Calculated properties

Task: estimate the r²SCAN result for fluorite-type AuGa2 (+2.4% uniaxial strain along [001]).
Answer: V/N 18.9 Å³ per atom
When unstrained AuGa2 (Fm-3m) is measured, the volume is 18.57 Å³/atom (diffraction).

Q: What does GGA-PBE give for MoTaW2 (space group P4/mmm)?
A: The DOS within ~0.2 eV of E_F is 0.375 states/eV per atom and the average band velocity magnitude at E_F is 7.936 10⁵ m/s.

Task: estimate the DFT-LDA result for NaAlSi (space group F-43m, No. 216).
Answer: calculated E_g^dir 1.071 eV

Task: estimate the AM05 result for RuCu2Al (space group F-43m, No. 216) (on the lattice of NiCu2Al).
Answer: average band velocity magnitude at E_F 5.461 10⁵ m/s

Q: What does PET-OMAD-S (machine-learned potential) give for C40 CrSi2 (space group P6222)?
A: The elastic tensor component C44 is 129.4 GPa, the Poisson's ratio (Hill) is 0.214, the aggregate compressional wave velocity V_P is 8.704 km/s, the transverse elastic wave velocity in the polycrystal is 5.248 km/s and the θ_D^el is 763.2 K.
Measurements on CrSi2 (P6222) find a C44 of 149.1 GPa (single crystal), a Poisson's ratio of 0.18 and a Debye temperature of 793 K (single crystal, from elastic constants, from the single-crystal elastic constants of Nakamura).

Q: What does PBEsol on HSE06 bands + SOC give for rutile-type SiO2 (-1% uniaxial strain along [100])?
A: The isotropically averaged electron mobility μ_e at room temperature is 371.9 cm² V⁻¹ s⁻¹, the μ_e along the stress axis at room temperature is 329.8 cm² V⁻¹ s⁻¹ and the average μ_e perpendicular to the stress direction at room temperature is 392.9 cm² V⁻¹ s⁻¹.
Experiment gives unstrained SiO2 (phase not stated) an electron mobility of 20 cm²/(V s) (300 K).

Q: What does PBE+D3(BJ) give for rutile MgF2?
A: The calculated E_g is 6.96 eV.
As measured, it has a band gap of 12.0 eV.

Q: What does r²SCAN give for CsCl-type YZn?
A: The resistivity ρ at 300 K is 40.1 μΩ·cm.
When it is measured, the resistivity is 30 μΩ cm (β' (ordered beta-brass type), single crystal, 298 K, approximate value).

Task: estimate the SevenNet-0 (machine-learned potential) result for rock salt CaSe (+2.4% biaxial strain in the (001) plane).
Answer: V/N 27.4 Å³ per atom

Task: estimate the GGA-PBEsol result for w-InN (+3.6% biaxial strain in the (0001) plane).
Answer: elastic tensor component C44 53.63 GPa, strain energy per atom 28.32 meV per atom, mean in-plane stress σ_∥ (positive = tensile) 8.017 GPa, Poisson's ratio (Hill) 0.288, aggregate compressional wave velocity V_P 5.191 km/s and transverse elastic wave velocity in the polycrystal 2.830 km/s
When InN (P63mc) is measured, the C44 is 55 GPa (film, grazing-incidence inelastic x-ray scattering).

Task: estimate the DFT-LDA result for phi-AgIn2 (space group I4/mcm).
Answer: formation energy -0.06 eV atom⁻¹

Q: What does GGA-PBEsol give for La2O2Se (space group P-3m1, No. 164)?
A: The V/N is 20.1 Å³ per atom.
In experiments on it, the volume is 20.44 Å³/atom (diffraction).

Q: What does PET-OMat-S (machine-learned potential) give for Ca3GeN (space group Pm-3m)?
A: The formation energy is -0.76 eV atom⁻¹.

Task: estimate the r²SCAN result for NbMoN2 (space group Imm2, No. 44).
Answer: Poisson's ratio (Hill) 0.248, aggregate compressional wave velocity V_P 8.565 km/s, transverse elastic wave velocity in the polycrystal 4.960 km/s and θ_D^el 749.6 K

Q: What does DFT-LDA give for chalcopyrite-type LiPN2?
A: The calculated E_g is 3.58 eV.

Q: What does GGA-PBE give for tiemannite (HgSe)?
A: The V/N is 30.8 Å³ per atom.
When HgSe (F-43m) is measured, the volume is 28.07 Å³/atom (diffraction).

Q: What does GGA-PBEsol give for BAl2PAs2 (space group P3m1)?
A: The lowest optical phonon frequency at Γ (imaginary shown as negative) is 76.42 cm⁻¹.

Q: What does r²SCAN give for AgNO3 (space group R-3c, No. 167) (remark: doubtful)?
A: The unit-cell edge length c is 16.95 angstrom.
In experiments on AgNO3 (R-3c), a = 5.168, c = 16.903 Å (calcite type, 423 K).

Q: What does r²SCAN give for Cu2O (space group Pn-3m) (at 12 GPa)?
A: The a is 4.147 angstrom, the density ρ is 6.663 g/cc, the ⟨d_NN⟩ is 1.796 angstrom, the shortest bond length from O to its first coordination sphere is 1.796 angstrom, the longest center-to-vertex distance in the O coordination polyhedron is 1.796 angstrom and the volume strain ε_V is -7.542 %.
Experimentally, Cu2O (cubic, Pn-3m) at ambient pressure has a density of 6 g/cm³. Experimentally, Cu2O (cuprite, Pn-3m) at ambient pressure has a = 4.27 Å (299 K).

Task: estimate the PET-OMAD-S (machine-learned potential) result for MoSb (space group P-6m2, No. 187) (remark: without LO-TO splitting).
Answer: highest optical phonon frequency at Γ 259 cm⁻¹

Task: estimate the PBE0@PBE result for cubic ZnS (at 6 GPa).
Answer: calculated E_g 4.49 eV
When ZnS (sphalerite, F-43m) at ambient pressure is measured, the band gap is 3.6 eV.

Q: What does GGA-PBEsol give for Au2S (space group Pn-3m, No. 224) (-1% biaxial strain in the (001) plane) (remark: without LO-TO splitting)?
A: The highest optical phonon frequency at Γ is 413 cm⁻¹.

Q: What does DFT-LDA give for CsCl-type MgAu?
A: The B_0 is 111 GPa.

Task: estimate the PET-OMat-S (machine-learned potential) result for antifluorite Li2O (+0.75% shear strain between [001] and [110]).
Answer: lowest optical phonon frequency at Γ (imaginary shown as negative) 432.4 cm⁻¹, average lattice thermal conductivity at room temperature 20.06 W/mK and isotopically pure lattice thermal conductivity κ_pure at room temperature, averaged over x, y and z 20.73 W/mK

Task: estimate the r²SCAN result for HfTaNb2N4 (space group P-6m2, No. 187).
Answer: elastic tensor component C33 655.2 GPa, elastic tensor component C44 176.7 GPa, Poisson's ratio (Hill) 0.242, aggregate compressional wave velocity V_P 7.161 km/s, transverse elastic wave velocity in the polycrystal 4.176 km/s and θ_D^el 623.0 K

Task: estimate the PET-OMAD-S (machine-learned potential) result for LiF (space group Fm-3m) (at 20 GPa).
Answer: B_0 143 GPa
Measurements on LiF (rocksalt, Fm-3m) at ambient pressure find a bulk modulus of 67.1 GPa (293 K).

Task: estimate the DFT-LDA result for AgLi (space group I4_1/amd, No. 141).
Answer: DOS within ~0.2 eV of E_F 0.307 states/eV per atom and average band velocity magnitude at E_F 9.012 10⁵ m/s

Q: What does PET-OMAD-S (machine-learned potential) give for Ba2TeS (space group P4/mmm)?
A: The B_0 is 37 GPa.

Q: What does RPBE give for hexagonal NiTe (remark: doubtful)?
A: The average band velocity magnitude at E_F is 4.966 10⁵ m/s.

Task: estimate the B3LYP result for Ga2AlN3 (space group P3m1) (+2% biaxial strain in the (0001) plane).
Answer: calculated E_g^dir 3.854 eV
In the lab, Ga2AlN3 (alloy, P63mc) shows a band gap of 4.09 eV (film, photoluminescence peak).

Q: What does LDA (VWN) give for B2 YRh?
A: The DOS within ~0.2 eV of E_F is 0.533 states/eV per atom, the average band velocity magnitude at E_F is 4.842 10⁵ m/s and the product of resistivity and electron mean free path, averaged over directions is 14.84 10⁻¹⁶ Ω m².

Q: What does GGA-PBEsol give for hexagonal La2O2S (at 8 GPa)?
A: The V/N is 18.1 Å³ per atom.
In the lab, La2O2S (P-3m1) at ambient pressure shows a volume of 19.70 Å³/atom (diffraction).